DFT results

compound, space group, system, method, remark, result, lab value
B7N2P4As, R3m, -, PET-OMat-S (machine-learned potential), -, volume 10.4 Å³/atom, -
Hg3PbS4, "P-43m, no. 215", -, MS1, doubtful: the cell and its end members may not have kept one structure, energy of mixing from HgS and PbS in the F-43m structure 20.12 meV/atom, -
Sc6BCSn2, "Fm-3m, no. 225", -, r2SCAN meta-GGA, -, formation energy -0.82 eV/atom, -
ZnSe, "Cm, no. 8", -, r2SCAN+D3(BJ), -, volume 22.4 Å³/atom, ZnSe (F-43m): volume = 22.76 Å³/atom (diffraction)
NaKH2, "R3m, no. 160", -, r2SCAN meta-GGA, doubtful, mean electron effective mass 0.50 m_e, -
Ca2PtAu, "P4/mmm, no. 123", -, SCAN, -, volume 21.8 Å³/atom, -
Ag2SiSn, P4/mmm, -, r2SCAN meta-GGA, -, density 7.860 g/cm³; mean distance to the nearest neighbour 2.966 Å; lattice constant a 4.194 Å; lattice constant c 4.354 Å; mean distance from the Si site to its 12 nearest neighbours 3.004 Å, -
Ga3P2As, "Imm2, no. 44", -, GFN1-xTB (tight binding), -, volume 22.9 Å³/atom, -
BaMgTl3, "I-4m2, no. 119", -, DFT (PBEsol), -, volume 30.4 Å³/atom, -
NbVB8, "C2/m, no. 12", at 12 gigapascals, r2SCAN meta-GGA, -, lowest optical phonon at the zone centre (negative if imaginary) 242.6 cm⁻¹, -
AgCdAsO4, "I-4, no. 82", -, HSE06 hybrid DFT, -, calculated smallest direct gap 2.911 eV, -
Fe2Sb2O7, "C2/m, no. 12", constrained to the Fe2As2O7 lattice, HSE06 hybrid DFT, doubtful: it relaxed to a cell whose proportions differ from the given one's by over 8%, calculated band gap 0.70 eV, -
In4Te3, "R-3m, no. 166", -, DFT-LDA, -, density of states within about 0.2 eV of the Fermi level 0.477 states/eV per atom, -
LiBSnO4, "I-4, no. 82", -, DFT (PBEsol), without LO-TO splitting, highest zone-center phonon frequency 916 cm-1, -
half-Heusler TiIrAs, -, -, r2SCAN meta-GGA, -, hole mass (harmonic mean over directions) 0.401 m_e, -
Li3InAg2At6, "P31m, no. 157", -, r2SCAN meta-GGA, -, formation energy -0.89 eV/atom, -